{"formula": "WZ InAs", "xc": "evGW@r²SCAN", "computed band gap Eg [eV]": 0.31, "experimental value": "InAs (wurtzite, P63mc): band gap = 0.44 eV (nanostructure, 300 K, polarized photocurrent spectroscopy)"}
{"formula": "GeZr2S3Se3", "sg": "#156", "case": "-0.75% biaxial strain parallel to (10-10)", "xc": "HISS", "computed band gap Eg [eV]": 0.81}
{"formula": "Cu", "sg": "#225", "case": "+0.5% biaxial strain parallel to (110)", "xc": "LDA", "computed band gap Eg [eV]": 0.00, "experimental value": "unstrained Cu (Fm-3m): band gap = 0 eV (a metal, no gap)"}
{"formula": "HfMnIrRh", "sg": "#216", "xc": "r²SCAN", "computed band gap Eg [eV]": 0.00}
{"formula": "RbLiZnF6", "sg": "#149", "case": "with the lattice vectors of RbLiHgF6", "xc": "HSE06", "remark": "doubtful: a missing or small moment may come from starting with too little spin, or none", "computed band gap Eg [eV]": 0.00}
{"formula": "Heusler MnPd2Sn", "xc": "optB86b-vdW", "computed band gap Eg [eV]": 0.00}
{"formula": "Ni2CuIn", "sg": "#123", "xc": "OFR2", "computed band gap Eg [eV]": 0.00}
{"formula": "CdZnSi2Sb4", "sg": "I-4", "xc": "GGA-PBEsol", "computed band gap Eg [eV]": 0.33}
{"formula": "alpha-quartz SiO2", "sg": "#154", "xc": "HSE06", "computed band gap Eg [eV]": 7.60, "experimental value": "band gap = 8.9 eV (α-quartz)"}
{"formula": "Mg4ZnS3Se2", "sg": "#160", "case": "+0.5% biaxial strain parallel to (0001)", "xc": "HSE06", "computed band gap Eg [eV]": 3.25}
{"formula": "NaAg2InCl6", "sg": "#146", "case": "-3% biaxial strain parallel to (0001)", "xc": "HSE06", "computed band gap Eg [eV]": 3.26}
{"formula": "RuCuBi2O6", "sg": "#146", "case": "4 GPa", "xc": "PBEsol+SOC", "remark": "not the ground state; doubtful", "computed band gap Eg [eV]": 0.00}
{"formula": "K3Ag3P2", "sg": "#166", "case": "with the lattice vectors of K3Ag3As2", "xc": "LDA (VWN)", "computed band gap Eg [eV]": 1.16}
{"formula": "HfZr2S6", "sg": "#12", "xc": "HSE06+D3(BJ)", "computed band gap Eg [eV]": 1.42}
{"formula": "B2AsN", "sg": "#115", "case": "8 GPa", "xc": "GFN1-xTB (tight binding)", "computed band gap Eg [eV]": 2.09}
{"formula": "TaNb2Ga", "sg": "P4/mmm", "xc": "HSE06", "computed band gap Eg [eV]": 0.00}